DFT results

MnP-type GeRh, (100) facet, 5.7 Å thin film by PET-OMat-S (machine-learned potential) → surface energy 1.8 J/m²
copper gallium iodide CuGaI4 (space group C2/m) by LDA → volume 30 Å³ per atom; vs experiment: CuGaI4 (I-4): volume 35.91 Å³/atom (diffraction)
tin silicide SnSi3 (space group Pmn21), neutral vacancy on the Si sublattice (V_Si) (next to 4 Si), 32-atom simulation cell, Sn-rich chemical potentials by r2SCAN → formation energy 2.2 eV
zinc gallium aluminum oxide Zn2GaAl3O8 (space group R-3m), substitutional Cu on the Zn site (Cu_Zn), 1-in-4 replacement by PBE+D3 (remark: doubtful: it includes the strain energy of another functional's geometry) → substitution energy 2.8 eV
orthorhombic LaO3Sc, (001) facet, 8.5 Å thin film by PBEsol → electron affinity 2.1 eV
tin silicide SnSi2 (space group Imm2), (010) facet, d_slab = 6.2 Å, hydrogen termination by PBE → electron affinity 3.7 eV
AsIn3PSb (space group Imm2) by PBE → bulk modulus 47 GPa
C6Ge3Si2Sn (space group Cm) by r2SCAN → formation energy 0.2 eV per atom
tungsten molybdenum sulfide W3MoS8 (space group Cm) by GFN1-xTB (tight binding) → calculated band gap 1.6 eV; vs experiment: Mo0.25W0.75S2 (alloy, P63/mmc): band gap 2.27 eV (1 layer, 300 K, scanning tunnelling spectroscopy)
hafnium zirconium nitride HfZrN2 (space group P4/mmm) by PBE → volume 12 Å³ per atom
Al3As3InP (space group Cm) by PET-OMAD-S (machine-learned potential) → highest zone-centre vibration of the computed cell 405.9 cm⁻¹, energy of mixing from InAl3P4 and InAl3As4 in the I-42m structure 1.591 meV/atom
InGaS2 (space group R3m), sheet, 1 layer by vdW-DF (remark: doubtful) → electron affinity 4.8 eV
GeN4SiSn (space group P21/m) by r2SCAN → lattice constant a 8.094 Å, lattice constant b 3.119 Å, lattice constant c 8.196 Å, β of the conventional cell 118.7 °
Pb5S4Te (space group C2/m), (010) facet, 4.3 Å thin film by PBE → surface energy 0.2 J/m²
Ge3O8Sn (space group Cmmm), neutral vacancy on the Ge sublattice (V_Ge) (site 1 of 2), simulation box of 24 atoms by PBEsol → mean outward shift of the defect site's first shell of neighbours 0.095 Å, largest shift of a host atom 0.175 Å
CHfNNb (space group R3m), substitutional B on the C site (B_C), 1-in-7 replacement by r2SCAN → density of states within about 0.4 eV of the Fermi level 0.308 states/eV per atom
CdCuMgO4Zn (space group Pm) by SevenNet-l3i5 (machine-learned potential) → formation energy -1.3 eV per atom
GeSnW (space group C2/m), (100) facet, 17.3 Å thin film by PBEsol → surface energy 1.3 J/m²
MgZnO2 (space group P-6m2), (11-20) surface, 5.2 Å film by r2SCAN → electron affinity 3.2 eV
As3La2PPd4 (space group Amm2) by LDA → formation energy -1.0 eV per atom
FPPbZn (space group P4/nmm), (100) facet, 5.9 Å thin film by GLLB-SC → calculated smallest direct gap 2.043 eV
niobium tungsten oxide NbWO4 (space group Cmmm), (100) facet, 7.0 Å thin film by LDA (remark: doubtful: it includes the strain energy of another functional's geometry) → surface energy 1.8 J/m²
SSeSn (space group C2/m) by PBE+D3(BJ) → formation energy -0.4 eV per atom
SbNiO3 (space group R3), neutral Sb vacancy (site 2 of 2), 40-atom cell by r2SCAN+rVV10 (remark: doubtful) → net spin moment of the cell 0.098 μB, largest spin moment on one atom 1.633 μB